First-principles data

Li2VO2 (space group P-3m1) by r²SCAN -> enthalpy of formation -2.07 eV atom⁻¹
CsNdCuTe3 (space group Cmcm), (152) surface by r2SCAN+rVV10 -> specific surface energy 0.40 J/m^2
ScNb3O6 (space group R-3) by HSE -> calculated band gap 1.09 eV
Li2CuInP2 (space group P-4m2), temperature: 300 by Boltzmann equation in PET-MAD, on a structure that the potential relaxed and DFT didn't -> proportion of lattice thermal conductivity due to interband phonon tunnelling at 300 K (Boltzmann transport, machine-learned interatomic potential) 4.57 %, 4-phonon scattering normalised by total scattering for heat-transporting modes at 300 K (phonon Boltzmann equation, MLFF) 16.9 %, Λ_50 at 300 K (phonon BTE, MLIP) 53.1 nm, κ_lat (a axis, 300 K, MLIP-BTE) 3.64 W/m-K, κ_lat along the b axis at 300 K from the phonon Boltzmann equation with a machine-learned potential 3.64 W/m-K, lattice thermal conductivity along [001] at 300 K obtained by solving the BTE with MLIP force constants 2.62 W/m-K
Ni2AlSi (space group Fm-3m) by r2SCAN with the coupling to phonons -> Sommerfeld constant γ from r2SCAN 3.66 mJ/(mol K²)
FeCo10B3 (space group Fm-3m) by phonons alone in PBEsol, with the spins held in order, at 300 K -> mean free path of conduction electrons at 300 K limited by lattice vibrations alone 15.5 nm, ρ_ph(300 K) 39.12 μΩ-cm
Sc4AsS3 (space group I4/mmm) by r²SCAN -> electrical resistivity at 300 K 27.0 μΩ-cm
CaFeO3 (space group P21/c) by HSE -> calculated band gap 0.92 eV
monoclinic WO3 (space group P21/c) by r2SCAN+U -> high-frequency dielectric constant 5.24, lowest optical phonon frequency ω_opt(Γ) 35 cm-1, max. Gamma-point phonon frequency (incl. LO/TO splitting) 1075 cm-1, lowest polar phonon frequency 72 cm-1, birefringence Δn at zero frequency 10.55 [experiment: electronic permittivity = 5 (300 K)]
SrO2 (space group I4/mmm) by HSE -> highest zone-centre vibrational wavenumber from HSE06, excluding the LO shift 976 cm-1, HSE06 integrated intensity of the strongest infrared band 588 km/mol per formula unit, total IR intensity per unit volume (HSE06) 20.15 km/mol per Å³, HSE06-calculated ratio of the strongest infrared line's strength to the summed strength of all lines 70 %, HSE06 frequency of the most intense IR mode 197 cm-1 [experiment: highest zone-centre phonon = 865 cm⁻¹ (powder, Raman)]
CaPt4Sn12 (space group Im-3) by r²SCAN -> net spin moment 0.00 Bohr magnetons per atom
ordered Mg0.25Zn0.75S (space group P-43m) by r²SCAN -> density 3.56 g/cm^3, E_compound − E_competing phases 19 meV per atom, cohesive energy E_c 3.38 eV atom⁻¹
KCl (space group P63/mmc) by HSE -> calculated band gap 6.10 eV [experiment: KCl (phase not stated): band gap = 8.5 eV (77 K)]
ordered BaHf0.25Ti0.75O3 (space group R3m) by r²SCAN -> enthalpy of formation -3.46 eV atom⁻¹
KNa11Al4F24 (space group P1), (001) surface by r²SCAN -> specific surface energy 0.58 J/m^2
CaTaNbO4 (space group Pmc21) by r²SCAN -> mean atomic volume 12.6 Å³/atom